Calculated properties

WAs (No. 109), (1 1 0) surface, d_slab = 5.9 Å by r2SCAN → mean nearest-neighbour distance 2.521 Å, slab thickness between the outermost nuclei 4.901 Å, shortest interatomic distance 2.442 Å
LaYAgAl (No. 216) by r²SCAN+rVV10 (remark: doubtful: it includes the strain energy of another functional's geometry) → E_f -0.34 eV/atom
SrRuCoAs₂ (No. 119), Ba replacing Sr (Ba_Sr), 1 out of 5 by HSEsol → D(E) averaged from about 0.4 eV below to about 0.4 eV above E_F 0.288 states/eV per atom
LuCo₃B₂ (No. 191) by r2SCAN → lattice parameter a 4.930 Å, lattice constant c 2.962 Å [observed: a = 4.959, c = 3.035 Å (diffraction)]
AgGaO2 (Pna21), (100) surface, 8.2 Å film by HSE06 → surface energy per unit area 0.85 J m⁻²
hexagonal β-CuCNS, Rh replacing Cu (Rh_Cu), 1 out of 8 by r2SCAN → computed maximum bandgap in the neighbourhood of the Fermi energy 1.565 eV, computed HOMO-LUMO energy gap ΔE_HL 0.000 eV [observed: undoped CuCNS (P63mc): band gap 3.6 eV]
LaNiO₃ (No. 74), Zn replacing Ni (Zn_Ni), 1 out of 8 by BEEF-vdW (remark: doubtful: the result may owe much to the strain of another method's geometry) → total spin magnetic moment of the cell 3.351 μ_B, max. atomic spin moment m_s 0.815 μ_B
BaY₂O₂ (No. 139) by SevenNet-0 (machine-learned potential) (remark: doubtful: it relaxed to a cell whose proportions differ from the given one's by over 8%) → E_f -2.31 eV/atom
Hf₂TaSi₂ (No. 127), (1 0 0) surface, d_slab = 13.6 Å by r2SCAN → electron work function 3.98 eV
Rb₄PtP₂ (No. 12) by r2SCAN → D(E) averaged from about 0.4 eV below to about 0.4 eV above E_F 0.707 states/eV per atom
D022 TaAl3 (I4/mmm), Li substituting for Al (site 1 of 2), 1 in 27 by PBEsol → D(E) averaged from about 0.4 eV below to about 0.4 eV above E_F 0.245 states/eV per atom
CuGe₂As₃ (No. 44), (0 1 0) surface, d_slab = 11.8 Å by PBEsol → electron work function 4.70 eV
SrAs₃ (No. 12) by OFR2 → D(E) averaged from about 0.4 eV below to about 0.4 eV above E_F 0.112 states/eV per atom
Hf₃S₂SeTe₃, neutral Se-on-Te antisite (Se_Te) in a sheet, 36-atom host supercell by HSE12 (remark: doubtful) → ionization energy 5.40 eV
SrZn4Si3 (P4/mmm), neutral Zn interstitial, 32-atom cell by PBEsol → D(E) averaged from about 0.4 eV below to about 0.4 eV above E_F 0.221 states/eV per atom
PtCu₄Ga (No. 164), (101̄0) surface, d_slab = 14.4 Å by AM05 → electron work function 4.77 eV
AuGaTe₂ (No. 122) by LDA → computed bandgap 0.00 eV
SnS (No. 129), (0 0 1) surface, d_slab = 5.7 Å by HISS+SOC → computed bandgap 2.05 eV [observed: bulk SnS (Pnma): band gap 1.06 eV (single crystal, 300 K, indirect, XPS and IPES)]
PtTeSe₄, neutral Se-site vacancy (V_Se) (next to 2 Pt and 1 Te) in a sheet, 36-atom host supercell by SG4 → ionization energy 4.96 eV
ScPt₂Zn (No. 123), neutral Zn-on-Pt antisite (Zn_Pt), 32-atom host supercell by r2SCAN → D(E) averaged from about 0.4 eV below to about 0.4 eV above E_F 0.282 states/eV per atom
TiTaFeCo (No. 216), (1 1 0) surface, d_slab = 4.2 Å by EAM (force field) → surface energy per unit area 1.95 J m⁻²
Mn₆Co₅Ga (No. 65) by PBEsol → E_f 0.00 eV/atom
FrRb2Br3 (P-3m1), (10-10) surface, 12.8 Å film by PBEsol → computed bandgap 2.94 eV
CuZnBi (F-43m) by r2SCAN → cell volume per atom 20.1 Å³/atom
alpha-WP₂, Sb replacing W (Sb_W), 1 out of 12 by optB88-vdW → D(E) averaged from about 0.4 eV below to about 0.4 eV above E_F 0.351 states/eV per atom
SnC₂N₄ (No. 224) by PET-MAD-S 1.6 (machine-learned potential) → highest phonon frequency at q = 0 for the cell used in the calculation 2340 cm-1
La₂Pd₂Sn (No. 127) by r2SCAN → lattice parameter a 7.946 Å, lattice constant c 3.928 Å, crystal density 8.161 g/cc, mean nearest-neighbour distance 2.930 Å, shortest interatomic distance 2.814 Å
Fe₅PtPdNi₃ (No. 38), (0 1 0) surface, d_slab = 5.4 Å by PBEsol (remark: doubtful) → DOS spin polarization near E_F -66.02 %
wurtzite BN, Cl replacing N (Cl_N), 4.17% Cl substitution by SCAN+rVV10 (remark: doubtful: the moment doesn't fit the electron count, so bands are partly filled on this k-mesh) → total spin magnetic moment of the cell 1.75 μ_B, max. atomic spin moment m_s 0.183 μ_B
PtPdTeSe₃ (No. 7), (0 1 0) surface, d_slab = 18.0 Å by rev-vdW-DF2 → electron work function 4.79 eV
MgY₂Se₃ (No. 139) by r²SCAN+SOC → D(E) averaged from about 0.2 eV below to about 0.2 eV above E_F 0.286 states/eV per atom
Mg₄LaIr₂ (No. 136), (0 0 1) surface, d_slab = 10.0 Å by r2SCAN → electron work function 3.60 eV